Calculated properties

CoAgSi4 (space group R-3m), (11-20) surface, 3.8 Å film; SevenNet-0 (machine-learned potential); surface energy: 0.8 J/m²
MnFeB₈ (space group P2/m), (110) surface, thickness t = 5.0 Å; MACE-MPA-0 (machine-learned potential); surface energy: 1.9 J/m²
copper, (001) surface, thickness t = 10.7 Å; DFT (LDA) (remark: doubtful); density of states within about 0.2 eV of the Fermi level: 0.321 states/eV per atom
ZrVP (space group Pnma), (100) surface, 9.8 Å film; DFT-r2SCAN; work function: 4.6 eV
Ge₂SSe (space group P2₁/m), isolated sheet, layer count 1; PBE0@PBE; computed smallest direct gap: 2.538 eV [experimental value: bulk Ge2SSe (alloy, Pnma): smallest direct gap = 1.38 eV (polarised absorption and photoreflectance)]
LiPbOI (space group C2/m), neutral I vacancy, 24-atom cell, from the pure elements; PET-OMat-S (machine-learned potential); formation energy: 2.5 eV
orthorhombic mercury monoxide, neutral Hgᵢ center, supercell size: 32 atoms, chemical potential limit: Hg-rich; DFT (LDA) (remark: doubtful: it includes the strain energy of another functional's geometry); formation energy: 1.7 eV
Al₂CS (space group R3m), (112̄0) surface, thickness t = 5.2 Å; PET-OMAD-S (machine-learned potential); surface energy: 1.4 J/m²
HfZr (space group C2/m); DFT-PBE; volume: 23 Å³ per atom
Nb₂CP (space group P6₃/mmc), (112̄0) surface, thickness t = 4.9 Å; PET-OMat-S (machine-learned potential); surface energy: 2.2 J/m²
Ta₂SiC (space group P4/mmm); MACE-MPA-0 (machine-learned potential); shear modulus (Hill average): 107.0 GPa; Young's modulus (Hill average): 274.9 GPa; energy of mixing from TaC and TaSi in the Fm-3m structure: 362.2 meV/atom; Poisson's ratio (Hill average): 0.284; longitudinal speed of sound in a polycrystal: 5.392 km/s; transverse speed of sound in a polycrystal: 2.961 km/s
ScVTe₁₀ (space group Amm2); PBE+D3(BJ); net magnetic moment: 0.1 μB per atom